Simulation summary

We ran GGA-PBE on rutile O2Sn and found that its net magnetic moment μ is 0.00 μ_B/atom. We ran r²SCAN+rVV10 on monoclinic Cl5I3SiTa (Pm) and found that its formation energy is -1.14 eV per atom. When NbMnGe (P-62m) is calculated with GGA-PBE, the formation energy is -0.36 eV per atom. When monoclinic I5NSr4 (C2/m) is calculated with r²SCAN, the formation energy is -1.63 eV per atom. When cubic AsCo2Mn (Fm-3m) (double counting: fixed, kelvin: 600) is calculated with PBEsol+DMFT at 600 K with a fixed double counting, the relative DMFT spectral weight of the magnetic ions at the poorer gap edge (taken as 0 for no gap or a gap set by a wide band) is 0.0 %. When orthorhombic Y(OH)Se·H2O (Pmm2) is calculated with r²SCAN+rVV10, the cell volume per atom is 11.7 Å^3/atom. We ran r²SCAN+rVV10 on orthorhombic Cl2F2Th (Cmcm) and found that its formation energy is -3.52 eV per atom. We ran HSE on orthorhombic AlLi3O4Rb2 (Ibam) and found that its calculated band gap Eg is 5.73 eV. When cubic EuGeO3 (Pm-3m) is calculated with r²SCAN, the calculated density is 8.04 g/cm^3, the energy above the lowest-energy combination of other phases is 77 meV per atom, the E_coh per atom is 5.35 eV per atom and the total DOS at the Fermi energy is 0.83 per eV per atom. When ScMgPt2 (Fm-3m) is calculated with r²SCAN, the calculated density is 11.45 g/cm^3, the energy above the lowest-energy combination of other phases is 13 meV per atom, the E_coh per atom is 5.40 eV per atom and the total DOS at the Fermi energy is 0.48 per eV per atom. When tetragonal AlLaLi2O4 (I-42m) is calculated with r²SCAN, the calculated smallest valence-to-conduction band separation at the same k-point is 5.47 eV. We ran r²SCAN on hexagonal KNi3P2 (P63/mmc) and found that its formation energy is -0.51 eV per atom. When tetragonal ClFeH2O2 (P-421m) is calculated with r²SCAN, the largest atomic magnetic moment is 3.73 Bohr magnetons, the magnetization is 0.00 T and the FM stabilisation energy against the most favourable competing order is -200.4 meV per magnetic atom. When rhombohedral CoI6Th (R-3) is calculated with r²SCAN+U+rVV10, the net magnetic moment μ is 0.00 μ_B/atom. In the lab, NiTe2 (P-3m1) shows a volume of 22.94 Å³/atom (diffraction). When cubic NiTe2 (Pa-3) is calculated with r²SCAN, the cell volume per atom is 21.8 Å^3/atom. We ran HSE on Cs2KAlP2 (Ibam) and found that its calculated smallest valence-to-conduction band separation at the same k-point is 1.73 eV. We ran r²SCAN+D4 on NbI3Br (P-1) and found that its calculated density is 5.14 g/cm^3 and its energy above the lowest-energy combination of other phases is 4 meV per atom. We ran r²SCAN+rVV10 on hexagonal Cl3RbTi (P63/mmc) and found that its calculated density is 3.13 g/cm^3, its energy above the lowest-energy combination of other phases is -36 meV per atom and its E_coh per atom is 4.03 eV per atom. We ran r²SCAN on KBC2N4 (I-42d) and found that its calculated density is 1.93 g/cm^3, its energy above the lowest-energy combination of other phases is 126 meV per atom and its E_coh per atom is 5.59 eV per atom. As measured, CaMoO4 (I41/a) has a shear modulus of 39.84 GPa (293 K, Hill average from single-crystal elastic constants) and a Young's modulus of 103 GPa. When tetragonal CaMoO4 (I41/amd) is calculated with r²SCAN, the shear elastic modulus is 29 GPa and the Young's modulus E is 79 GPa. We ran HSEsol on orthorhombic BaHfTe3 (Pnma) and found that its calculated band gap Eg is 0.78 eV. When β-CrO4P (Cmcm) is calculated with r²SCAN+U, the current spin polarization along the optimal direction is 0.0 %, the max. AM spin splitting is 0.00 eV, the avg. altermagnetic splitting ΔE_avg is 0.000 eV and the E(lowest non-altermagnetic order) − E(lowest altermagnetic order) is -0.2 meV per magnetic atom. Experiment gives NaSbSe2 (β, NaCl type, high-temperature modification, Fm-3m) a density of 4.68 g/cm³ (directly measured, not X-ray density). When hexagonal NaSbSe2 (P63/mmc) is calculated with r²SCAN+rVV10, the calculated density is 4.87 g/cm^3, the energy above the lowest-energy combination of other phases is 47 meV per atom and the E_coh per atom is 3.04 eV per atom. When hexagonal AlB2Be2 (P63/mmc) is calculated with r²SCAN, the shear elastic modulus is 150 GPa and the Young's modulus E is 339 GPa. When cubic Cl6Cs2LiSc (Fm-3m) is calculated with r²SCAN+rVV10, the calculated smallest valence-to-conduction band separation at the same k-point is 4.24 eV. We ran r²SCAN on monoclinic HO4RhV (P2/m) (remark: the magnetic order is undecided) and found that its largest atomic magnetic moment is 0.88 Bohr magnetons, its magnetization is 0.19 T, its magnitude of the spin polarization at the Fermi level is 100 % and its FM stabilisation energy against the most favourable competing order is 0.0 meV per magnetic atom. When GdP (Fm-3m) is measured, the density is 6.668 g/cm³ (X-ray). We ran GGA-PBE on rock salt GdP and found that its calculated density is 6.63 g/cm^3, its E_coh per atom is 5.21 eV per atom and its total DOS at the Fermi energy is 0.09 per eV per atom. When AgBiOTe (P4/nmm) is calculated with r²SCAN+rVV10, the calculated density is 9.16 g/cm^3 and the E_coh per atom is 3.42 eV per atom. When orthorhombic CdCoMnSe4 (Imma) is calculated with r²SCAN, the formation energy is -0.55 eV per atom. When AlO9P3 (Cc) is measured, the volume is 11.39 Å³/atom (diffraction). We ran RPBE on C-type AlO9P3 (compare: mixture) and found that its V0 (RPBE) is 12.44 Å^3/atom and its RPBE formation energy is -2.148 eV per atom. We ran G0W0 with spin-orbit coupling on CsLi3Hg2S4 (P3m1) and found that its calculated band gap Eg is 2.07 eV. We ran r²SCAN on tetragonal Co2Ge2Sc (I4/mmm) and found that its formation energy is -0.45 eV per atom.